Simulation summary

crystal	space group	system	theory	result	expt.
Hf2 N5 Ti2 V1	R-3m	-	r2SCAN	lattice parameter along the a axis 3.072 Å; c 37.37 Å	-
W2VSnS8	Cm	Mo substituting for W (site 1 of 2), 1 in 4	rVV10	lattice parameter along the a axis 24.84 Å; lattice parameter b 3.308 Å; c 5.975 Å; average of the 6 shortest interatomic distances from the doping site 2.468 Å; relative change in mean atomic volume -0.041 %	-
C1 Si3 Sn4	Cm	-	r2SCAN	lattice parameter along the a axis 7.096 Å; lattice parameter b 4.092 Å; c 13.67 Å; volumetric mass density 4.851 g/cm3; nearest-neighbor distance averaged over all atoms 2.373 Å; average distance d_avg from Sn to the 4 nearest atoms 2.577 Å	-
Ni3 Ta1	Pm-3n	Ti-for-Ta substitution, on 1 of 8 sublattice sites	r2SCAN	lattice parameter along the a axis 4.602 Å; average of the 12 shortest interatomic distances from the doping site 2.560 Å; relative change in mean atomic volume -0.470 %	-
Hf2 Sb1	I4/mmm	-	r2SCAN	lattice parameter along the a axis 3.694 Å; c 9.534 Å	-
Cd2HgSeTe2	C2	-	PBEsol	lattice parameter along the a axis 7.531 Å; lattice parameter b 4.457 Å; c 10.09 Å	-
Al6 Cu2 Ru1	P-3m1	-	r2SCAN	lattice parameter along the a axis 4.040 Å; c 10.25 Å; volumetric mass density 4.472 g/cm3; nearest-neighbor distance averaged over all atoms 2.486 Å; minimum nearest-neighbour distance 2.460 Å	-
TiSn3S5Se3	Pm	-	r²SCAN+D3(BJ)	lattice parameter along the a axis 6.407 Å; lattice parameter b 3.662 Å; c 11.99 Å; ∠(a, c) of the conventional cell 91.14 degrees	-
C5 Hf2 Nb1 Ti2	R-3m	vanadium-for-Ti substitution, on 1 of 8 sublattice sites	r2SCAN	lattice parameter along the a axis 3.174 Å; c 38.67 Å; average of the 6 shortest interatomic distances from the doping site 2.177 Å; relative change in mean atomic volume -0.585 %	-
manganese dioxide (MnO2)	Pnnm	-	PBEsol	lattice parameter along the a axis 4.334 Å; lattice parameter b 4.405 Å; c 2.829 Å	-
Nb2 S5 Te3 W2	Cm	Br-for-S substitution (site 2 of 5), on 1 of 10 sublattice sites	r²SCAN+D3(BJ)	lattice parameter along the a axis 26.49 Å; lattice parameter b 3.388 Å; c 5.830 Å; average of the 3 shortest interatomic distances from the doping site 2.576 Å; relative change in mean atomic volume 0.093 %	-
Ag5 Cu3	P4mm	Cd-for-Cu substitution (site 1 of 3), on 1 of 12 sublattice sites	r2SCAN	lattice parameter along the a axis 2.891 Å; c 14.73 Å; average of the 13 shortest interatomic distances from the doping site 2.805 Å; relative change in mean atomic volume 1.835 %	-
Ag5 Pt7	C2/m	-	r2SCAN	lattice parameter along the a axis 9.787 Å; lattice parameter b 5.617 Å; c 8.436 Å; volumetric mass density 16.61 g/cm3; nearest-neighbor distance averaged over all atoms 2.783 Å; ∠(a, c) of the conventional cell 124.8 degrees	-
Au3 Ca3 Mg2	P63/mcm	-	r2SCAN	lattice parameter along the a axis 8.584 Å; c 5.988 Å	-
Co1 Fe6 Pt1	P4/mmm	-	r2SCAN	lattice parameter along the a axis 4.111 Å; c 5.799 Å; volumetric mass density 9.981 g/cm3; nearest-neighbor distance averaged over all atoms 2.496 Å; average distance d_avg from Co to the 8 nearest atoms 2.476 Å	-
Ba3 O9 W2	R-3c	-	HSE06	lattice parameter along the a axis 10.16 Å; c 14.09 Å	a = 10.14, c = 13.973 Å (Cs3Tl2Cl9 type, neutron powder diffraction)
Cr1 Ga3 Ti4	I4/mmm	-	r2SCAN	lattice parameter along the a axis 4.338 Å; c 12.76 Å; volumetric mass density 6.260 g/cm3; nearest-neighbor distance averaged over all atoms 2.661 Å; minimum nearest-neighbour distance 2.657 Å	-
Cd1 Hg1 Se1 Te1	P1	-	r2SCAN	lattice parameter along the a axis 4.518 Å; lattice parameter b 9.015 Å; c 10.01 Å	-
Co2 In4 Sc3	P-6	Fe-for-Co substitution (6-fold site), on 1 of 6 sublattice sites	r2SCAN	lattice parameter along the a axis 7.696 Å; c 3.386 Å; average of the 6 shortest interatomic distances from the doping site 2.671 Å; relative change in mean atomic volume 0.923 %	-
double perovskite Ba2MgMoO6	-	Au-for-Mg substitution, on 1 of 4 sublattice sites	r2SCAN	lattice parameter along the a axis 8.172 Å; relative change in mean atomic volume 2.893 %	-
Cs1 Gd1 S2	P63/mmc	-	PBEsol	lattice parameter along the a axis 4.079 Å; c 15.82 Å	a = 4.115, c = 16.014 Å (293 K, diffraction)
RbIO3	Pmn21	P substituting for O (2-fold site), 1 in 24	HSE06	lattice parameter along the a axis 6.494 Å; lattice parameter b 4.785 Å; c 6.607 Å; average distance from the dopant atom to the nearest neighboring atom 2.366 Å; relative change in mean atomic volume 6.890 %	-
LaIrGe2	-	(001) film, about 9 Å thick	PBEsol	lattice parameter along the a axis 4.345 Å; lattice parameter b 17.15 Å; nearest-neighbor distance averaged over all atoms 2.622 Å; thickness excluding van der Waals radii 6.743 Å	-
Al2 Ca1 O6 Si1	Cc	Sn-for-Al substitution (6-fold site), on 1 of 8 sublattice sites	HSE06	lattice parameter along the a axis 9.779 Å; lattice parameter b 8.763 Å; c 5.366 Å; average of the 6 shortest interatomic distances from the doping site 2.216 Å; relative change in mean atomic volume 4.586 %	-